Calculations on the trigonal NiAl (11-20) surface (space group P3m1, no. 156) (5.4 Å thick film) with DFT (LDA) yield a work function of 4.41 eV. In experiments on NiAl (CsCl structure (B2), Pm-3m), the work function is 4.81 eV ((110) face, photoemission low-energy cutoff).
Calculations on the (100) surface of Ba2Mg6In (space group C2/m) (10.6 Å film) with r2SCAN+D3(BJ) yield a work function of 2.73 eV.
Calculations on the tetragonal Mg5LaAg4 (101) surface (space group P4/mmm, no. 123) (9.7 Å thick film) with r2SCAN+D3(BJ)+SOC yield a work function of 3.58 eV.
Calculations on the monoclinic La6SbBi5 (010) surface (space group C2/m, no. 12) (20.8 Å thick film) with HSE12s yield a work function of 3.65 eV.